The (010) surface of SiO2 [Pna21] (7.1 Å film) was studied in HSE06@PBE, where its calculated band gap equals 5.50 eV. In the lab, bulk SiO2 (amorphous, fused silica) shows a band gap of 8.9 eV.
W6Mo(11-20) [R-3] (11.9-Å-thick slab) was studied in MS2, where its calculated band gap equals 0.00 eV.
Within DFT-PBE, rock-salt YN(001) (4.9-Å-thick slab) is found to have a calculated band gap of 0.61 eV. When bulk YN (Fm-3m) is measured, the band gap is 1.5 eV.
Within DFT-r2SCAN, Ag2Ni3Sn2(010) [Cm] (8.0-Å-thick slab) is found to have a calculated band gap of 0.00 eV.
A nanosheet of BiSbSTe2 [R3m] (number of layers: 2) was studied in PBEsol+D3, where its calculated band gap equals 0.41 eV.
Within DFT-HSE06, a (11-20) film of Ta2AsP (about 10 Å thick, with Bi for the outermost As) (remark: doubtful: the gap is so narrow that the bands may be crossed or inverted) is found to have a calculated band gap of 0.04 eV.
Within PBEsol0, rock-salt CsCl is found to have a calculated band gap of 6.90 eV. Experimentally, CsCl (CsCl type, Pm-3m) has a band gap of 8.3 eV (mostly low-temperature values).
Within revPBE, AgW3 [Fm-3m] is found to have a calculated band gap of 0.00 eV.
B2AsSb(11-20) [P3m1] (3.6-Å-thick slab) was studied in LAK, where its calculated band gap equals 1.22 eV.
ordered Cd0.5Zn0.5S0.5Se0.5 [R3m] was studied in HSE06@PBE, where its calculated band gap equals 1.53 eV. In experiments on Cd0.5Zn0.5S0.5Se0.5 (wurtzite, P63mc), the band gap is 2.45 eV (film, 300 K, optical transmission).
Within DFT (LDA), the (001) surface of LaNiSi2 [Cmcm] (4.1 Å film) is found to have a calculated band gap of 0.00 eV.
Si(110) (7.7 Å thick hydrogen-passivated film) was studied in DFT (LDA), where its calculated band gap equals 1.11 eV. Experimentally, bulk Si (diamond cubic, Fd-3m) has a band gap of 1.12 eV (300 K, absorptance spectroscopy with Tauc analysis).